First-principles data

Calculations on EuHF3 (P2_1/m, #11) with DFT-r2SCAN yield a calculated minimum direct band gap of 1.04 eV.
With DFT-HSE06, we obtain for ordered Ba0.5Sr0.5Te2 (I422, #97) a calculated minimum direct band gap of 1.97 eV.
Calculations on BiCs2O2I (C2/m, #12) with r²SCANh yield a calculated minimum direct band gap of 2.51 eV, a ρ of 5.11 g/cm3 and an energy relative to competing phases of 107 meV atom⁻¹.
With HSEsol, we obtain for PtCs2As2 (Cmcm, #63) a calculated minimum direct band gap of 1.94 eV, a ρ of 5.80 g/cm3 and an energy relative to competing phases of -51 meV atom⁻¹.
With DFT-HSE06, we obtain for Li4GeO5 (Pm, #6) a calculated minimum direct band gap of 4.08 eV.
Calculations on AgAc2RbPo4 (Cmcm, #63) with DFT-HSE06 yield a calculated minimum direct band gap of 1.84 eV.
Experimentally, PdLi2O3 (C2/m) has a band gap of 2.29 eV (UV-vis diffuse reflectance). With DFT-HSE06, we obtain for PdLi2O3 (C2/m, #12) a calculated minimum direct band gap of 3.40 eV.
Calculations on SiPS2 (P2/m, #10) with DFT-HSE06 yield a calculated minimum direct band gap of 2.20 eV.
With DFT-r2SCAN, we obtain for InIrS3 (R-3) (no spin) a calculated minimum direct band gap of 1.27 eV.
Calculations on KBeF3 (P212121) with DFT-PBE yield a calculated minimum direct band gap of 6.97 eV.
With DFT-HSE06, we obtain for Tl2LiBr6 (P-1, #2) a calculated minimum direct band gap of 1.82 eV.
Calculations on Ac2HAsO2 (Cm, #8) with DFT-r2SCAN yield a calculated minimum direct band gap of 1.38 eV.
Calculations on RbFeC2O6 (R-3m, #166) with DFT-r2SCAN yield a calculated minimum direct band gap of 1.34 eV.
Calculations on TlNaSe2 (I4/mcm, #140) with r²SCAN+rVV10 yield a calculated minimum direct band gap of 1.20 eV.
Calculations on NbTaO4I2 (Pm, #6) with DFT-HSE06 yield a calculated minimum direct band gap of 1.71 eV.
With r²SCAN+U+rVV10, we obtain for MnCuBr4 (P-1, #2) a calculated minimum direct band gap of 0.21 eV.
Calculations on W2PbO7 (Fmm2, #42) with DFT-HSE06 yield a calculated minimum direct band gap of 3.03 eV.
Calculations on Lu2LiNaO4 (I-4m2, #119) with DFT-HSE06 yield a calculated minimum direct band gap of 5.71 eV, a ρ of 7.41 g/cm3 and an energy relative to competing phases of 24 meV atom⁻¹.
With DFT-HSE06, we obtain for Ag2RbPO4 (I-42m, #121) a calculated minimum direct band gap of 3.63 eV, a ρ of 5.36 g/cm3 and an energy relative to competing phases of -18 meV atom⁻¹.
Calculations on TlC7F (P3, #143) with DFT-HSE06 yield a calculated minimum direct band gap of 0.15 eV.
With DFT-HSE06, we obtain for ordered MnSe0.5S0.5 (Pmc2_1, #26) a calculated minimum direct band gap of 3.58 eV and a ρ of 3.83 g/cm3.
With DFT-HSE06, we obtain for 3R-AlCuO2 a calculated minimum direct band gap of 3.97 eV.
Calculations on MnRbSb (P4/nmm, #129) with DFT-PBE yield a calculated minimum direct band gap of 0.76 eV.
Calculations on Li2Fe3O8As (Imm2, #44) with r²SCAN+U yield a calculated minimum direct band gap of 1.76 eV.
With DFT-r2SCAN, we obtain for PdO2 (P-3m1, #164) a calculated minimum direct band gap of 1.78 eV.
In experiments on CoBr2 (P-3m1), the band gap is 3.0 eV (film, 1 layer, scanning tunnelling spectroscopy). With r²SCAN+U, we obtain for CoBr2 (Pnnm, #58) a calculated minimum direct band gap of 2.59 eV.
Calculations on BaLa2CuO5 (P4/mbm) with DFT-r2SCAN yield a calculated minimum direct band gap of 2.56 eV.
With DFT-HSE06, we obtain for Ba3BiCl3 (Pm-3m) a calculated minimum direct band gap of 1.55 eV.
With DFT-HSE06, we obtain for NbHf2O5N (Cc, #9) a calculated minimum direct band gap of 4.20 eV and a ρ of 8.87 g/cm3.
Calculations on Tl2LiCl3 (Cmcm, #63) with DFT-HSE06 yield a calculated minimum direct band gap of 3.79 eV.
With DFT-HSE06, we obtain for calcite-type InBO3 (R-3c) a calculated minimum direct band gap of 5.21 eV, a ρ of 5.50 g/cm3 and an energy relative to competing phases of -86 meV atom⁻¹.
Calculations on PbSrF4 (P4/mmm, #123) with r²SCAN+rVV10 yield a calculated minimum direct band gap of 5.37 eV.